We ran Boltzmann equation in r2SCAN on Si7S4 (space group I-42m) (temperature: 300) and found that its mean lattice thermal conductivity in r2SCAN at 300 K is 6 W/(m K), its lattice thermal conductivity in its worst direction at 300 K by the Boltzmann equation in r2SCAN is 5.46 W/(m K), its ratio of the best direction's lattice thermal conductivity to the worst's at 300 K by the Boltzmann equation in r2SCAN is 1.28, its mean width of the phonons, as a share of their frequency, at 300 K by the Boltzmann equation in r2SCAN is 1.23 % and its share of the lattice thermal conductivity that is tunnelling between modes at 300 K by the Boltzmann equation in r2SCAN is 2.37 %.
When ZnWN2 (space group P63/mmc) is calculated with AMSET without the carriers' screening of phonons (r2SCAN's bands fitted to HSE06's, with spin-orbit coupling), the mobility of holes at 600 K by AMSET is 20 cm²/(V s), the peak power factor with holes at 600 K by AMSET is 7.5 μW/(cm K²), the Seebeck coefficient with 10¹⁹ holes per cm³ at 600 K by AMSET is 317 μV/K, the peak figure of merit with holes at 600 K for an assumed lattice is 0.29, the mobility of holes at 600 K by AMSET along the second-best axis is 21 cm²/(V s) and the rate at which polar phonons scatter holes in the pure crystal at 600 K is 145.5 per ps.
We ran r2SCAN on LiSr4 (space group I4/mmm) and found that its volume is 49.6 Å³/atom.
When CaBeF4 (space group I41/a) (temperature: 100, mass of: Ca, mass: 88.9) is calculated with Boltzmann equation in the hybrid HSE06, with Ca's mass set to 88.9, the share of the lattice thermal conductivity that is tunnelling between modes at 100 K by the Boltzmann equation in HSE06, with one element's mass changed is 0.89 %, the share of the heat-carrying phonons' scattering that is by four-phonon collisions at 100 K by the Boltzmann equation in HSE06, with one element's mass changed is 2.0 %, the free path beyond which half of the heat is carried at 100 K by the Boltzmann equation in HSE06, with one element's mass changed is 77.5 nm, the lattice thermal conductivity along a at 100 K by the Boltzmann equation in HSE06, with one element's mass changed is 12.44 W/(m K), the lattice thermal conductivity along b at 100 K by the Boltzmann equation in HSE06, with one element's mass changed is 12.44 W/(m K) and the lattice thermal conductivity along c at 100 K by the Boltzmann equation in HSE06, with one element's mass changed is 8.02 W/(m K).
When Mg5CdS6 (space group C2/m) is calculated with PBEsol, with HSE06's band energies, the acoustic phonons' share of the holes' resistance, to the nearest 5% is 5 %, the momentum relaxation time of holes is 14 fs, the hole mobility from full matrix elements, along the best axis is 69 cm²/(V s), the size of the Seebeck coefficient with 10¹⁸ holes per cm³, by that model is 410 μV/K, the holes' density-of-states mass on HSE06's bands is 0.81 mₑ and the weighted hole mobility, the mobility times the density-of-states mass to the power 3/2 is 28 cm²/(V s).
When Fe5AlSi4 (space group P4/mmm) is calculated with r2SCAN with the coupling to phonons, the Sommerfeld coefficient γ in r2SCAN, with any correction for spin-orbit coupling is 4.24 mJ/(mol K²).
When CuO (space group I41/acd) is calculated with r2SCAN+U with independent particles and r2SCAN+U's gap, the spread of the onset of absorption between polarisations is 0.03 eV, the electronic permittivity by independent particles is 8.19, the absorption coefficient at 589 nm is 17.45 per μm and the limiting solar efficiency of a film 30 nm thick is 16.5 %. Experimentally, CuO (C2/c) has an electronic permittivity of 6.45 (polycrystal, ellipsometry).
We ran r2SCAN on Ba2Sr3P3H (001) (space group C2/m) and found that its ionization potential is 2.64 eV.
When the (0001) surface of Cs2NaPt3IrTe6 (space group R-3m) is calculated with r2SCAN+rVV10 (remark: may be polar), the surface energy is 0.38 J/m2.
We ran r2SCAN on La2Rh3PdGe4 (space group P-4m2) and found that its formation energy is -0.92 eV/atom.
When NdAlO3 (space group R-3c) is calculated with r2SCAN, the density is 6.87 g/cm³ and the energy above competing phases is -74 meV/atom. In experiments on NdAlO3 (R-3c), the density is 6.89 g/cm³ (perovskite, from unit-cell volume).
We ran Boltzmann equation in r2SCAN on La2O2Te (space group I4/mmm) (temperature: 300) and found that its mean lattice thermal conductivity in r2SCAN at 300 K is 7.7 W/(m K), its lattice thermal conductivity in its worst direction at 300 K by the Boltzmann equation in r2SCAN is 3.89 W/(m K), its ratio of the best direction's lattice thermal conductivity to the worst's at 300 K by the Boltzmann equation in r2SCAN is 2.47, its mean width of the phonons, as a share of their frequency, at 300 K by the Boltzmann equation in r2SCAN is 1.63 % and its share of the lattice thermal conductivity that is tunnelling between modes at 300 K by the Boltzmann equation in r2SCAN is 1.47 %.
We ran r2SCAN with independent particles and HSE06's gap, where absorption reaches 1 per μm on LuNbO3 (space group Pnma) (remark: by direct transitions alone, 0.16 eV above the indirect gap) and found that its photon energy at which absorption reaches 1 per μm is 1.55 eV.
When DySb3Se4S2 (space group P21/m) is calculated with r2SCAN+rVV10, the density is 5.87 g/cm³ and the energy above competing phases is 45 meV/atom.
When Ti4Ta11 (space group C2/m) is calculated with PBEsol, the shear modulus is 51 GPa and the Young's modulus is 141 GPa.
When Cs2BeSnTe4 (space group Fddd) is calculated with r2SCAN+rVV10, the formation energy is -0.73 eV/atom.
We ran r2SCAN on AlB2-type DyGa2 and found that its density is 8.12 g/cm³, its energy above competing phases is -76 meV/atom and its states at Fermi level is 0.35 per eV per atom.
We ran r2SCAN on TaMo (space group Imma) and found that its bulk modulus is 238 GPa.
When MgSiN2 (space group P41212) is calculated with r2SCAN+rVV10, the magnetic moment is 0.00 μB/atom.
We ran r2SCAN on Hg3Tl4Pb (space group Im-3m) and found that its magnetic moment is 0.00 μB/atom.
When Lu2ZnS4 (space group P-3m1) is calculated with HSE06, the calculated least direct gap is 1.88 eV and the calculated band gap with spin-orbit coupling is 1.82 eV. Experimentally, Lu2ZnS4 (olivine type, Pnma) has a band gap of 3.7 eV.
When Ba6WO6F6 (space group R-3) is calculated with r2SCAN, the calculated band gap is 3.72 eV.
When Ta3Ru (space group P4/mmm) is calculated with r2SCAN, the shear modulus is 103 GPa and the Young's modulus is 271 GPa.
We ran r2SCAN on Bi6Mo2TeO18 (space group Pc) and found that its volume is 13.7 Å³/atom.